BaMoF6 (No. 148); DFT (PBEsol); single-crystal elastic constant C13 25.34 GPa; single-crystal elastic constant C33 34.62 GPa; single-crystal elastic constant C44 30.60 GPa; maximum site-projected spin moment 1.232 Bohr magnetons; νH 0.293; vL (polycrystal) 3.775 km/s
Sb4GaNAs4 (No. 82); rev-vdW-DF2; volume per atom 25.3 A^3/atom
K2SnH6 (No. 225); DFT (PBEsol); bulk elastic modulus 16 GPa
LiBa2CuP2 (No. 187); hybrid DFT (HSE06); me* 0.52 m0
Na2CdZn3AlGaTe8 (P1); DFT (LDA); harmonic average of the effective mass of holes over crystal directions 0.314 m0
Zr2CO (R-3m), -1% uniaxial strain along [0001]; AM05; volume per atom 12.3 A^3/atom
ordered CaSe0.5Te0.5 (No. 123); LAK; volume per atom 30.4 A^3/atom
Al4PAsSb2 (No. 38); TM; enthalpy of formation -0.20 eV atom⁻¹
TiHfS3Se (No. 156); hybrid DFT (HSE06); calculated bandgap energy 0.65 eV
LaAlSeS (No. 6), ε_biax = -1.6% in the (001) plane; HISS; calculated bandgap energy 0.81 eV
Sn3CdSSe3 (No. 160); SevenNet-l3i5 (machine-learned potential); single-crystal elastic constant C44 9.29 GPa; νH 0.345; vL (polycrystal) 2.642 km/s; shear sound speed (polycrystalline) 1.286 km/s; Debye temperature from elastic constants 144.4 K
MgRhCuGa (No. 216); DFT (PBEsol); lowest zone-center optical phonon frequency (negative if imaginary) 126.6 cm-1
BaAlAu2Zn (No. 119), at the lattice parameters of BaMgAu2Zn; DFT (PBEsol); mean density of states in a window of roughly ±0.2 eV centred on EF 0.522 states/eV per atom; intraband plasma frequency ωp (isotropic average) 5.160 eV; ħω_p,ab 5.760 eV; c-axis Drude plasma frequency 3.676 eV; directionally averaged resistivity–mean free path product 13.78 10⁻¹⁶ Ω m²; in-plane ρλ product 11.44 10⁻¹⁶ Ω m²
Li2Ta2SeS3 (P3m1); AM05; harmonic average of the effective mass of holes over crystal directions 0.641 m0
Ra2LaMoO6 (Fm-3m); DFT (r2SCAN) (remark: without LO-TO splitting); highest optical phonon frequency at Γ 752 cm-1
Sc3Ir3Co3Al2In (No. 44); DFT (PBEsol); bulk elastic modulus 180 GPa
RbNa2P (Pmmn); AM05; enthalpy of formation -0.23 eV atom⁻¹
normal spinel magnesium aluminate, +1.6% [110] uniaxial strain; DFT (PBEsol) (remark: without LO-TO splitting); highest optical phonon frequency at Γ 740 cm-1 [lab value: unstrained MgAl2O4 (cubic spinel, Fd-3m): highest zone-centre phonon 782 cm⁻¹ (single crystal, Raman spectroscopy)]
Al3Ni2 (No. 71); DFT (LDA); volume per atom 12.5 A^3/atom
zinc metasilicate (No. 155); PET-OMAD-S (machine-learned potential) (remark: without LO-TO splitting); highest optical phonon frequency at Γ 793 cm-1
SrCu2Ge2 (No. 139); hybrid DFT (HSE06); mean density of states in a window of roughly ±0.2 eV centred on EF 0.270 states/eV per atom
TiMoCu2Ge4 (No. 99); DFT (PBEsol); mean density of states in a window of roughly ±0.2 eV centred on EF 0.329 states/eV per atom; modulus of rigidity (Hill average) 79.39 GPa; aggregate Young's modulus Y (VRH) 202.4 GPa; single-crystal elastic constant C11 229.8 GPa; single-crystal elastic constant C12 131.1 GPa; single-crystal elastic constant C13 100.4 GPa
Hg2Cd3SSe4 (No. 44); r2SCANh; volume per atom 28.2 A^3/atom
MgFePt2 (No. 123), ε_biax = +0.5% in the (001) plane; rVV10; lowest zone-center optical phonon frequency (negative if imaginary) 76.56 cm-1